Calculated properties

1. Se4TeZn5 (space group R3m): GW (G0W0 from r2SCAN) calculated least direct gap 1.74 eV, quasiparticle weight at valence top 0.79, quasiparticle weight at conduction bottom 0.81, calculated band gap with spin-orbit coupling 1.48 eV, calculated least direct gap with spin-orbit coupling 1.48 eV
2. C32H22As2N4O2 (space group P-1): r2SCAN+rVV10 hole mass (at 3° from b) 8.0 m_e, hole mass (at 18° from c) 31 m_e
3. CCo2CrIn (space group P4/mmm): r2SCAN permittivity at 633 nm (ε1) 2.7, permittivity at 633 nm (ε2) 18
4. BS (space group P-3m1): r2SCAN+rVV10 shear modulus 41.5 GPa, Young's modulus 100 GPa, Poisson ratio 0.21, density 2.56 g/cm³, hydrostatic bulk modulus 29.7 GPa, universal anisotropy index 24; vs experiment: BS (rhombohedral r-BS, R-3m): bulk modulus 42.2 GPa (powder, 300 K, synchrotron X-ray diffraction in diamond anvil cell)
5. CuMg2N (space group Cmcm): r2SCAN formation energy -0.41 eV/atom
6. La3Pt (space group Pnma): r2SCAN states at the Fermi level per eV per atom of its element (La 5d) 0.85, states at the Fermi level per eV per atom of its element (La 4f) 0.088, states at the Fermi level per eV per atom of its element (Pt 5d) 0.10
7. FrLiMnS2 (space group I-4m2): r2SCAN+rVV10 quadrupole coupling size (S) 5.81 MHz, highest NQR line (S) 3.05 MHz
8. C13H14N2O3 (space group P2_1): r2SCAN+rVV10 mean Bader basin volume (C) 9.5 Å³, mean Bader basin volume (H) 6.7 Å³, mean Bader basin volume (O) 16.9 Å³, mean Bader basin volume (N) 13.6 Å³
9. MgNScY2 (space group P4/mmm): r2SCAN permittivity at 633 nm (ε1) 5.9, permittivity at 633 nm (ε2) 15
10. FePd3Pt2 (space group Cmmm): r2SCAN field gradient Vzz (Fe) 2.10 ×10²¹ V/m², field gradient's asymmetry (Fe) 0.97
11. H2Li3O9P2V (space group C2/m): r2SCAN+U site moments (V) 1.55 μB
12. Cr3Pd12Au (space group P4/mmm): r2SCAN states at Fermi level with spin-orbit coupling 1.34 per eV per atom
13. Cl8Li2PaSn (space group P-1): r2SCAN+rVV10 volume 27.1 Å³/atom
14. C4CoN6 (space group Pnnm): r2SCAN nearest neighbours (C–N) 1.16 Å, nearest neighbours (Co–N) 2.06 Å
15. La2Pd2Sn (space group Immm): r2SCAN bulk modulus 81 GPa
16. AsGe3S2Y6 (space group C2/m): r2SCAN mean Bader charge (Y) 1.76 e, mean Bader charge (Ge) -1.91 e, mean Bader charge (As) -1.81 e, mean Bader charge (S) -1.53 e